Calculated properties

[PBEsol] PdP6H12O4 (C2/m) (remark: doubtful: it includes the strain energy of another functional's geometry): formation energy = -0.5 eV/atom
[PW91] wurtzite AlAs (P6_3mc): elastic constant C33 = 142.7 GPa, elastic constant C44 = 31.96 GPa, Poisson's ratio (Hill average) = 0.259, Vickers hardness (empirical estimate) = 5.872 GPa, longitudinal speed of sound in a polycrystal = 5.766 km/s, transverse speed of sound in a polycrystal = 3.288 km/s [experiment: AlAs (F-43m): Knoop hardness = 5 GPa, longitudinal speed of sound = 5.7 km/s (approximate, derived from GaAs/AlAs superlattice line frequencies with elastic model, along growth axis, Raman folded acoustic phonons); AlAs (zincblende, F-43m): Poisson's ratio = 0.3]